At the r2SCAN level, the (110) surface of Ti2NbCN2 (I4mm) (8.6 Å film) shows a work function of 3.0 eV.
According to PBEsol, a (001)-oriented surface of Pt$_3$Ge$_2$Si$_2$ (C2/m) (5.0 Å film) has a work function of 4.8 eV.
At the DD-r2SCANH level, the point defect Mo$_\text{Si}$ in SiS$_2$ (P2$_1$/c) (1 in 12) shows a theoretical widest gap near the Fermi level of 2.801 eV, a theoretical gap between filled and empty levels of 2.801 eV, a net spin moment of the cell of 2 μB and a largest spin moment on one atom of 1.389 μB.
At the PBEsol level, Li6Ce2BiAs3 (Cm) shows a formation energy of -0.8 eV per atom.
At the r2SCAN+rVV10 level, Mg substituting for Si in C40 CrSi2 (P6222) (1 in 18) shows a net spin moment of the cell of 2 μB and a largest spin moment on one atom of 0.377 μB.
At the r2SCAN+rVV10 level, the point defect Pt$_\text{Ir}$ in InIrCa$_2$N (P4/mmm) (1 in 6) shows a substitution energy of 0.1 eV.
At the r2SCAN level, the point defect Nb$_\text{Cr}^{0}$ in NbCrCN (R3m) (28-atom cell) shows a density of states within about 0.4 eV of the Fermi level of 0.325 states/eV per atom, a spin polarisation near the Fermi level of -2.13 %, a net spin moment of the cell of 10.23 μB and a largest spin moment on one atom of 2.133 μB.
According to r2SCAN, the point defect V$_\text{Sr}^{0}$ in Ni$_2$SrSi$_2$ (I4/mmm) (25-atom cell) has a density of states within about 0.4 eV of the Fermi level of 0.564 states/eV per atom.
At the PBEsol level, a slab cut parallel to the (101) plane of Ga$_2$V$_6$C (about 9 Å thick (on the ordered crystal's own axes)) shows a lattice constant a of 5.722 Å, a lattice constant b of 8.939 Å, a mean distance to the nearest neighbour of 2.133 Å and a height between the outermost atoms of 7.404 Å.
According to r2SCAN, a (100)-oriented surface of Ti$_2$Si (I4/mcm) (6.1 Å film) has a surface energy of 2.8 J/m².
According to HSE06, a (001)-oriented surface of ZrKF$_5$ (Immm) (9.1 Å film) has a theoretical band gap of 8.3 eV.
According to LDA, the point defect O$_\text{N}$ in Zr$_3$GeN (Cmcm) (1 in 6) (remark: doubtful: it includes the strain energy of another functional's geometry) has a substitution energy of -1.4 eV.
According to PBEsol, the point defect V$_\text{O}^{0}$ (site 7 of 7) in Ta$_2$ThO$_7$ (P$\bar{1}$) (40-atom cell, from the pure elements) (remark: doubtful: it relaxed to a cell whose proportions differ from the given one's by over 8%) has a formation energy of 5.4 eV.
According to PET-OMat-S (machine-learned potential), NiHf$_2$GeSi (C2/m) has a volume of 16 Å³ per atom.
According to mBEEF, the (11-20) surface of Li6AsSb (P-6m2) (4.5 Å film) has a theoretical band gap of 1.4 eV.
According to HSE06, cubic perovskite URbO$_3$ has a volume of 16 Å³ per atom. Experiment gives it a volume of 16.15 Å³/atom (diffraction).
According to r2SCAN, Al$_5$AgCo (Cm) has a density of states within about 0.4 eV of the Fermi level of 0.366 states/eV per atom, a spin polarisation near the Fermi level of -18.36 % and a largest spin moment on one atom of 0.992 μB.
According to PBEsol, a (11$\bar{2}$0)-oriented surface of GaAuCr$_4$C$_2$ (P$\bar{6}$m2) (7.1 Å film) has a surface energy of 2.6 J/m².
At the HSE06 level, a (10$\bar{1}$0)-oriented surface of Mo$_2$FeKO$_8$ (P$\bar{3}$m1) (9.8 Å film) shows a surface energy of 1.9 J/m².
According to HSE06, Ni4Au3In2 (C2/m) has a density of states within about 0.4 eV of the Fermi level of 0.334 states/eV per atom.
At the LDA level, the point defect Cd$_\text{Au}$ in AuPtScMg (F$\bar{4}$3m) (1 in 16) shows a density of states within about 0.4 eV of the Fermi level of 0.507 states/eV per atom.
At the HISS level, the point defect Sn$_\text{Al}$ (12-fold site) in Al$_6$Ir$_5$ (C2/m) (1 in 18) shows a density of states within about 0.4 eV of the Fermi level of 0.190 states/eV per atom.
At the TM level, a (100)-oriented surface of MnAgO$_2$ (C2/m) (10.7 Å film) (remark: not the ground state; doubtful: it includes the strain energy of another functional's geometry) shows a surface energy of 0.5 J/m².
At the HSE06 level, Na$_5$PO$_4$Te (P4/nmm) shows a formation energy of -1.9 eV per atom.
At the LDA level, Y2STeSe (Cm) (remark: doubtful: it includes the strain energy of another functional's geometry) shows an energy of mixing from Y2SSe2 and Y2STe2 in the R3m structure of 13.82 meV/atom.
At the PET-OMat-S (machine-learned potential) level, In$_3$Cd$_3$Pd$_2$ (Amm2) (remark: doubtful: the cell and its end members may not have kept one structure) shows an energy of mixing from PdIn3 and PdCd3 in the Cmcm structure of -11.12 meV/atom.
At the LDA level, NbZrSb (Fmmm) shows a density of states within about 0.4 eV of the Fermi level of 0.573 states/eV per atom.
At the r2SCAN+rVV10 level, a (001)-oriented surface of alpha-VSr$_2$O$_4$ (18.9 Å film) shows a work function of 2.0 eV.
At the r2SCAN+D3(BJ) level, a (010)-oriented surface of InAg$_2$Mg$_8$ (Imm2) (14.2 Å film) shows a work function of 3.7 eV.
According to r2SCAN, RuTiSr$_4$O$_8$ (Cmmm) has a density of 5.397 g/cm³, a mean distance to the nearest neighbour of 2.108 Å, a lattice constant a of 5.561 Å, a lattice constant b of 12.49 Å, a lattice constant c of 5.559 Å and a mean distance from Ti to its 6 nearest neighbours of 1.958 Å.
According to HSE06, Pb substituting for In (next to 4 P) in AgIn3P2Se2 (P-4m2) (1 in 12) has a theoretical widest gap near the Fermi level of 0.363 eV and a theoretical gap between filled and empty levels of 0.000 eV.
According to r2SCAN+rVV10, the (10-10) surface of Mg6Rh2Pd (P-3m1) (7.8 Å film) (remark: doubtful: it includes the strain energy of another functional's geometry) has a surface energy of 1.6 J/m².